We ran DFT-PBE on a sheet of ScInSe2Te (remark: doubtful) and found that its electron affinity is 4.84 eV.
When LiPd2Zn (space group Fm-3m) (lattice parameters set to LiPd2Sn values) is calculated with DFT (r2SCAN), the density of states within about 0.2 eV of the Fermi level is 0.187 states/eV per atom and the mean Fermi velocity is 10.20 10⁵ m/s.
When Sn2SSe (space group Amm2) is calculated with rev-vdW-DF2, the volume is 25.5 Å³ per atom.
We ran MACE-MPA-0 (machine-learned potential) on BaCaTi2O6 (space group P4/mmm) (+4.5% biaxial strain in the (110) plane) and found that its volume is 13.2 Å³ per atom.
We ran DFT-PBE on an ultrathin sheet of AsSbSeTe2 (remark: doubtful) and found that its electron affinity is 4.86 eV.
We ran DFT-PBEsol on Cd3Zn2O5 (space group I4/mmm) (remark: doubtful) and found that its density of states within about 0.2 eV of the Fermi level is 0.033 states/eV per atom.
When an ultrathin sheet of GeS is calculated with DFT (LDA), the hole mass (harmonic mean over directions) is 0.178 m_e and the mean in-plane Young's modulus of the sheet is 39.76 N/m.
We ran LAK on HfZrO4 (space group Pmmm) (remark: doubtful) and found that its mean electron effective mass is 0.81 electron masses.
We ran GW (G0W0@PBE) on TiO2-II (space group Pbcn) and found that its calculated smallest direct gap is 4.186 eV. Measurements on TiO2 (anatase, I41/amd) find a smallest direct gap of 3.5 eV.
We ran HSEsol on SiC (space group P3m1) and found that its calculated smallest direct gap is 3.203 eV. Experiment gives SiC (cubic, F-43m) a smallest direct gap of 6.0 eV (300 K).
We ran rVV10 on VCoP2S6 (space group C2) and found that its net magnetic moment is 0.00 μB per atom.
We ran PET-MAD-S 1.6+D3(BJ) (machine-learned potential) on GaAl3As3P (space group R3m) and found that its formation energy is -0.58 eV per atom.
When NaInClI (space group R3m) (external pressure of 2 GPa) is calculated with DFT-PBEsol, the volume is 28.6 Å³ per atom.
When MgZn4S5 (space group R3m) is calculated with MACE-MPA-0+D3(BJ) (machine-learned potential), the volume is 20.1 Å³ per atom.
When Lu2Dy2Ni2C5 (space group Pmm2) is calculated with DFT-PBE, the volume is 13.7 Å³ per atom.
We ran DFT-PBE on V9Mn3B8 (space group P2/m) and found that its volume is 9.5 Å³ per atom.
We ran DFT-PBEsol on Nb3W3PtAl (space group R3) and found that its volume is 16.1 Å³ per atom.
We ran MACE-MPA-0 (machine-learned potential) on TiTaSiGe (space group Pmmm) (-1% biaxial strain in the (001) plane) and found that its volume is 15.8 Å³ per atom.
We ran MACE-MPA-0 (machine-learned potential) on SiGe (space group Pmma) ((010)-plane biaxial strain: +3%) (remark: without LO-TO splitting) and found that its highest zone-center phonon frequency is 375 cm⁻¹. Experiment gives Si0.5Ge0.5 (diamond-type random alloy, Fd-3m) a highest zone-centre phonon of 490 cm⁻¹ (film, 300 K, Raman scattering).
When YReOs2Si2 (space group Cmmm) is calculated with optB88-vdW, the calculated band gap is 0.00 eV.
We ran DFT (r2SCAN) on AlN (space group F-43m) ((001)-plane biaxial strain: +0.8%) and found that its volume is 10.5 Å³ per atom. Experimentally, unstrained AlN (P63mc) has a volume of 10.43 Å³/atom (diffraction).
When TaVMoO8 (space group P1) is calculated with r²SCAN+rVV10 (remark: doubtful: the cell isn't fully relaxed), the calculated band gap is 1.38 eV.
When cubic perovskite KMnF3 (space group Pm-3m) (ferromagnetic) is calculated with DFT-PBEsol, the lattice constant a is 4.177 Å, the density is 3.442 g/cm³ and the mean distance to the nearest neighbour is 2.261 Å. In experiments on KMnF3 (cubic perovskite, Pm-3m), a = 4.189 Å (298 K). In experiments on KMnF3 (perovskite, Pm-3m), the density is 3.409 g/cm³ (single crystal, 298 K, X-ray density).
When SnZrO3 (space group P4mm) is calculated with HSE06@PBE, the calculated smallest direct gap is 3.023 eV.